{"compound": "ordered Hf0.75Zr0.25O2", "space_group": "P-4m2", "system": "(100) biaxial strain, ε = +1%", "method": "DFT (PBEsol)", "calculated band-gap energy [eV]": 4.31}
{"compound": "Ag2CO3", "space_group": "C2/m", "method": "hybrid DFT (HSE06)", "calculated band-gap energy [eV]": 1.88, "experimental value": "Ag2CO3 (monoclinic, P21/m): band gap 2.36 eV (powder, UV-vis diffuse reflectance)"}
{"compound": "M'-YTaO4", "space_group": "P2/c", "system": "(100)-plane biaxial strain: +3%, cell clamped out of plane", "method": "DFT (PBEsol)", "calculated band-gap energy [eV]": 4.01, "experimental value": "YTaO4 (P2/c): optical gap 5.1 eV (at an unstated temperature, from absorption and luminescence, on a powder)"}
{"compound": "NaH4N3C3O4", "space_group": "P-1", "system": "uniaxial strain ε = -1% along [001]", "method": "PBE+D3(BJ)", "calculated band-gap energy [eV]": 4.56, "experimental value": "unstrained NaH4N3C3O4 (P-1): optical gap 5.06 eV (powder, UV/Vis absorption edge)"}
{"compound": "ordered Hf0.25Zr0.75N", "space_group": "C2/m", "system": "uniaxial strain ε = +2.4% along [100]", "method": "vdW-DF-cx", "calculated band-gap energy [eV]": 0.00}
{"compound": "Nb3W3C5", "space_group": "Cm", "system": "+0.8% biaxial strain in the (001) plane", "method": "DFT (PBEsol)", "calculated band-gap energy [eV]": 0.00}
{"compound": "ordered Mg0.5Cd0.5Cl2", "system": "2D form, uniaxial ΔL/L0 = +4% along the in-plane direction orthogonal to a shortest lattice vector", "method": "DFT (r2SCAN)", "calculated band-gap energy [eV]": 4.90}
{"compound": "Cu", "space_group": "Fd-3m", "method": "rev-vdW-DF2", "calculated band-gap energy [eV]": 0.00, "experimental value": "Cu (Fm-3m): band gap 0 eV (a metal, no gap)"}
{"compound": "Ni2OS", "space_group": "P-6m2", "system": "at 10 GPa", "method": "optB88-vdW", "calculated band-gap energy [eV]": 0.00}
{"compound": "HfZr2TiO8", "space_group": "Pmm2", "method": "DFT (PBE)", "calculated band-gap energy [eV]": 2.56}
{"compound": "pyrochlore La2Ti2O7", "space_group": "Fd-3m", "system": "+1% biaxial strain in the (001) plane", "method": "DFT (r2SCAN)", "calculated band-gap energy [eV]": 3.19, "experimental value": "unstrained La2Ti2O7 (monoclinic perovskite, P21): band gap 3.8 eV"}
{"compound": "ordered AlAs0.5Sb0.5", "space_group": "P-4m2", "method": "hybrid DFT (HSE06)", "calculated band-gap energy [eV]": 1.39}
{"compound": "MgHgZnTe3", "space_group": "P3m1", "system": "P3m1 site ordering, fraction of unlike pairs = 50%", "method": "AM05", "calculated band-gap energy [eV]": 0.64}
{"compound": "ordered Mg0.5Hg0.5Br2", "space_group": "P-4m2", "system": "constrained to the MgHgCl4 lattice", "method": "PBE+D3(BJ)", "calculated band-gap energy [eV]": 1.90}
{"compound": "Ge2Au2Te5", "space_group": "P-3m1", "system": "-2.4% uniaxial strain along [1-100], other dimensions held", "method": "DFT (LDA)", "calculated band-gap energy [eV]": 0.00}
{"compound": "Ba2ZrTiO6", "space_group": "P4/mmm", "method": "PBEsol0", "calculated band-gap energy [eV]": 4.03, "experimental value": "Ba2ZrTiO6 (alloy, Pm-3m): band gap 3.3 eV (diffuse reflectance)"}